{"formula": "Fe3TiO6", "sg": "Pna21", "xc": "r²SCAN+U", "magnetic moment per atom [Bohr magnetons per atom]": 0.00}
{"formula": "AlPO4", "sg": "Pnma", "xc": "r2SCAN", "magnetic moment per atom [Bohr magnetons per atom]": 0.00}
{"formula": "Ag3ScGeO5", "sg": "Cm", "xc": "r2SCAN", "magnetic moment per atom [Bohr magnetons per atom]": 0.00}
{"formula": "PtWCl6", "sg": "P-3", "xc": "r²SCAN+rVV10", "remark": "the magnetic order is undecided", "magnetic moment per atom [Bohr magnetons per atom]": 0.04}
{"formula": "NiZrF7", "sg": "Cc", "xc": "r²SCAN+U+rVV10", "remark": "the magnetic order is undecided", "magnetic moment per atom [Bohr magnetons per atom]": 0.33}
{"formula": "CrSnF7", "sg": "P-1", "xc": "r²SCAN+U+rVV10", "remark": "the magnetic order is undecided", "magnetic moment per atom [Bohr magnetons per atom]": 0.33}
{"formula": "Ti2SiO6", "sg": "P42/mnm", "xc": "r2SCAN", "magnetic moment per atom [Bohr magnetons per atom]": 0.00}
{"formula": "MoCoPd3P5", "sg": "Pnma", "xc": "r²SCAN+rVV10", "magnetic moment per atom [Bohr magnetons per atom]": 0.00}
{"formula": "NiOs2O6", "sg": "P42/mnm", "xc": "r2SCAN", "magnetic moment per atom [Bohr magnetons per atom]": 0.00}
{"formula": "In3Ge2", "sg": "P2/m", "xc": "r2SCAN", "magnetic moment per atom [Bohr magnetons per atom]": 0.00}
{"formula": "CoPd6Te", "sg": "Fm-3m", "xc": "r2SCAN", "remark": "the magnetic order is undecided", "magnetic moment per atom [Bohr magnetons per atom]": 0.36}
{"formula": "Rb4Ho4TcGe", "sg": "P21/m", "xc": "r2SCAN", "remark": "4f moments left out; the magnetic order is undecided", "magnetic moment per atom [Bohr magnetons per atom]": 0.03}
{"formula": "NiAs-type MnBi", "xc": "r2SCAN", "magnetic moment per atom [Bohr magnetons per atom]": 1.97, "expt.": "saturation moment per atom 1.98 μB (0 K)"}
{"formula": "Zr4V3CrAs4", "sg": "P21/m", "xc": "r2SCAN", "magnetic moment per atom [Bohr magnetons per atom]": 0.00}
{"formula": "Cu3GeSi2O9", "sg": "P21/m", "xc": "r²SCAN+U", "magnetic moment per atom [Bohr magnetons per atom]": 0.00}
{"formula": "CrRu2Rh2", "sg": "R-3m", "xc": "r2SCAN", "magnetic moment per atom [Bohr magnetons per atom]": 0.00}
{"formula": "Be19N12S", "sg": "P63/mmc", "xc": "r2SCAN", "magnetic moment per atom [Bohr magnetons per atom]": 0.00}
{"formula": "BiZn2Mn2GaTe4", "sg": "R3m", "xc": "r²SCAN+rVV10", "magnetic moment per atom [Bohr magnetons per atom]": 0.00}
{"formula": "GaSbO4", "sg": "P21212", "xc": "r²SCAN+rVV10", "magnetic moment per atom [Bohr magnetons per atom]": 0.00}
{"formula": "Pb5O4", "sg": "P4/nmm", "xc": "r²SCAN+rVV10", "magnetic moment per atom [Bohr magnetons per atom]": 0.00}
{"formula": "Zn2BeO3", "sg": "P21/c", "xc": "r2SCAN", "magnetic moment per atom [Bohr magnetons per atom]": 0.00}
{"formula": "WGaSi", "sg": "P222", "xc": "r2SCAN", "magnetic moment per atom [Bohr magnetons per atom]": 0.00}
{"formula": "AsF", "sg": "P1", "xc": "r²SCAN+rVV10", "magnetic moment per atom [Bohr magnetons per atom]": 0.00}
{"formula": "Tl2S", "sg": "P63/mmc", "xc": "r²SCAN+rVV10", "magnetic moment per atom [Bohr magnetons per atom]": 0.00}
{"formula": "Mn2Sc2Se5", "sg": "Cm", "xc": "r²SCAN+rVV10", "magnetic moment per atom [Bohr magnetons per atom]": 0.00}
{"formula": "V2GaSn", "sg": "I4/mmm", "xc": "r2SCAN", "magnetic moment per atom [Bohr magnetons per atom]": 0.00}
{"formula": "ZnSnWSe5", "sg": "P3m1", "xc": "r²SCAN+rVV10", "magnetic moment per atom [Bohr magnetons per atom]": 0.00}
{"formula": "CuSe2", "sg": "P1", "xc": "r²SCAN+rVV10", "magnetic moment per atom [Bohr magnetons per atom]": 0.00}
{"formula": "ZrMo2O5", "sg": "P-1", "xc": "r2SCAN", "magnetic moment per atom [Bohr magnetons per atom]": 0.00}
{"formula": "NiIr2S4", "sg": "Fd-3m", "xc": "r²SCAN+rVV10", "magnetic moment per atom [Bohr magnetons per atom]": 0.00}
{"formula": "SmMn2Ge2", "sg": "I4/mmm", "xc": "r2SCAN", "remark": "4f moments left out", "magnetic moment per atom [Bohr magnetons per atom]": 0.00, "expt.": "saturation moment per atom 0.74 μB (tetragonal ThCr2Si2-type, FM-2, single crystal, 2 K, vibrating sample magnetometry)"}
{"formula": "LaAuO3", "sg": "Pnma", "xc": "HSE06", "magnetic moment per atom [Bohr magnetons per atom]": 0.00}